P2O5 (Fdd2): calculated and measured properties

Formation energy: calculated: DFT (PBEsol) -2.045 eV/atom; the RPA on formation and cohesion (on r2SCAN's orbitals) -2.08 eV/atom; DFT (PBE) -1.93 eV/atom; PBE+D3 -1.806 eV/atom; r2SCAN+rVV10 -2.149 eV/atom; MACE-MPA-0+D3(BJ) (machine-learned potential) -2.161 eV/atom; SevenNet-l3i5+D3(BJ) (machine-learned potential) -1.976 eV/atom; HSE06 hybrid DFT -2.045 eV/atom; r2SCAN meta-GGA -2.112 eV/atom; MACE-MPA-0 (machine-learned potential) -2.137 eV/atom | expt.: -3096 kJ/mol for P4O10, or -2.292 eV/atom (formation enthalpy, orthorhombic, 298 K)
Volume: calculated: MACE-MPA-0 (machine-learned potential) 13.76 Å³/atom; r2SCAN meta-GGA 12.65 Å³/atom; MACE-MPA-0+D3(BJ) (machine-learned potential) 12.7 Å³/atom; SevenNet-l3i5+D3(BJ) (machine-learned potential) 12.58 Å³/atom; r2SCAN+rVV10 12.27 Å³/atom; DFT (PBEsol) 12.88 Å³/atom; PBE+D3 12.48 Å³/atom; HSE06 hybrid DFT 13.14 Å³/atom; DFT (PBE) 13.73 Å³/atom | expt.: 12.45 Å³/atom (diffraction)
Density: calculated: DFT (PBE) 2.45 g/cm³; r2SCAN meta-GGA 2.66 g/cm³; DFT (PBEsol) 2.588 g/cm³; r2SCAN+rVV10 2.74 g/cm³; HSE06 hybrid DFT 2.56 g/cm³ | expt.: 2.72 g/cm³ (O-form, orthorhombic); 2.7 g/cm³ (orthorhombic); 2900 kg/m³, or 2.9 g/cm³ (three-dimensional framework form); 2.737 g/cm³ (R (orthorhombic), 300 K, pycnometry)